HSE06 gives Zr4PdPt3Ge4 in P-43m, #215 (remark: without LO-TO splitting) a maximum zone-center phonon frequency (no LO-TO splitting) of 246 cm-1.
r²SCAN predicts that CaAu2GeS2Se2 in C2 has a unit-cell edge length a of 10.95 Å, a cell length b of 7.104 Å, a c of 6.437 Å, a ρ of 5.894 g cm⁻³, a mean nearest-neighbour distance of 2.385 Å and an angle between the a and c axes of the conventional cell of 124.9 degrees.
r²SCAN gives GeSi3 in P-6m2, #187 a calculated minimum direct band gap of 1.057 eV.
PBEsol gives HfWSSe3 in P3m1, #156 a DOS within ~0.2 eV of E_F of 0.218 states/eV per atom.
HSE12s gives PbRu2O6 in P-31m a calculated band gap E_g of 0.0 eV.
PBEsol gives WCo5 in P-62m, #189 an average volume per atom of 11 Å3/atom.
PET-OMAD-S (machine-learned potential) predicts that InGaB2N4 in I-42m, #121 has a single-crystal elastic constant C44 of 140.9 GPa, a Poisson's ratio from the Hill-averaged bulk and shear moduli of 0.259, a Vickers hardness predicted by an empirical model of 20.05 GPa, a polycrystalline longitudinal elastic wave velocity v_l of 8.285 km s⁻¹, a transverse elastic wave velocity in the polycrystal of 4.722 km s⁻¹ and a θ_D from the mean sound velocity of 747.3 K.
r²SCAN predicts that Lu3MoO6 in R-3 (remark: doubtful: it includes the strain energy of another functional's geometry) has an E_f of -3.3 eV per atom.
PBEsol gives A15 Mo3Sn in Pm-3n, #223 an electron-phonon resistivity at 300 K of 17 micro-ohm cm.
As measured, LaCu2Si2 (I4/mmm) has a Debye temperature of 410 K (polycrystal, calorimetric, low-temperature specific heat by thermal relaxation). PBEsol predicts that LaCu2Si2 in Fmmm, #69 has a transverse elastic wave velocity in the polycrystal of 3.413 km s⁻¹ and a θ_D from the mean sound velocity of 441.6 K.
HSE06 predicts that Rb2NbSeBr3F2 in Fmm2, #42 (remark: without LO-TO splitting) has a maximum zone-center phonon frequency (no LO-TO splitting) of 625 cm-1.
TM predicts that B2 iron monosilicide has a DOS within ~0.2 eV of E_F of 0.312 states/eV per atom and a mean magnitude of the group velocity on the Fermi surface of 1.758 10⁵ m/s.
HSEsol predicts that HfScTi2P2 in P4mm, #99 has a calculated band gap E_g of 0.0 eV.
HSE06 gives RbAlAsH in P3m1 an electron effective mass of 0.19 m₀.
SevenNet-l3i5 (machine-learned potential) gives La3CoSn in Pm-3m, #221 (-1.6% (111) biaxial strain) (remark: without LO-TO splitting) a maximum zone-center phonon frequency (no LO-TO splitting) of 154 cm-1.
LAK gives Cs4AuHCl2 in P2/m (+1% uniaxial strain along [010]) a calculated minimum direct band gap of 2.723 eV.
HSE06 gives V2CN in P3m1, #156 an E_f of -0.8 eV per atom.
MACE-MPA-0 (machine-learned potential) gives Ba2OsO6 in P-3m1, #164 an average volume per atom of 15 Å3/atom.
HSE06 gives MgZn3S4 in C2/m, #12 an average volume per atom of 17 Å3/atom.
SevenNet-0 (machine-learned potential) gives In3AsO4 in P63, #173 a lowest optical phonon frequency at Γ (imaginary shown as negative) of 32.64 cm-1.
PBEsol gives MgTiAgIn in P4mm a lowest optical phonon frequency at Γ (imaginary shown as negative) of 85.62 cm-1, a basal-plane resistivity due to electron-phonon scattering at 300 K of 24.85 micro-ohm cm, an e-ph resistivity at 300 K (I ∥ c) of 23.44 micro-ohm cm, a λ of 0.299 and an electronic mean free path at T = 300 K of 6.169 nm.
PBEsol gives YGa3Al2N6 in P-4m2, #115 an electron effective mass of 0.26 m₀.
r²SCAN predicts that sodium ozonide in P21, #4 (at 10 GPa) (remark: doubtful: the cells may differ in a second way, such as a distortion that only some of them made, so their differences needn't come from the stated change) has a ρ of 2.999 g cm⁻³ and a ΔV/V_0 of -24.31 %.
r²SCAN gives Rb2HfIBr5 in I4mm, #107 a direction-averaged optical dielectric constant of 3.248, a zero-frequency electronic refractive index (directional average) of 1.802 and a linear birefringence (e-ray index minus o-ray index) of 0.034.
r²SCAN predicts that Ca2CdZn3Te6 in P3m1, #156 has an E_f of -0.9 eV per atom.
HSE06 predicts that Pt3Al in Pm-3m, #221 (remark: without LO-TO splitting) has a maximum zone-center phonon frequency (no LO-TO splitting) of 217 cm-1.
HSE06+D3 predicts that AuSbS2 in Pm, #6 has a calculated band gap E_g of 1.5 eV.
PBEsol gives RuAg in Pm-3m (remark: without LO-TO splitting) a maximum zone-center phonon frequency (no LO-TO splitting) of 228 cm-1.
PBEsol gives baddeleyite-type NbNO in P21/c (+1.5% biaxial strain in the (010) plane, other dimensions held) a lowest optical phonon frequency at Γ (imaginary shown as negative) of 154.7 cm-1, a direction-averaged optical dielectric constant of 10.59 and a zero-frequency electronic refractive index (directional average) of 3.254.
r²SCAN predicts that LaCuGaAl2 in Imm2, #44 has an electron-phonon resistivity at 300 K of 17 micro-ohm cm.
LDA predicts that Pt3Cd in P4/mmm, #123 has a DOS within ~0.2 eV of E_F of 1.161 states/eV per atom and a mean magnitude of the group velocity on the Fermi surface of 3.414 10⁵ m/s.
MACE-MPA-0 (machine-learned potential) predicts that B19 MoIr in Pmma, #51 (-3% strain applied along the [001] axis) has an energy relative to the unstrained structure of 22.15 meV atom⁻¹ and a uniaxial tensile stress (negative in compression) of -16.16 GPa.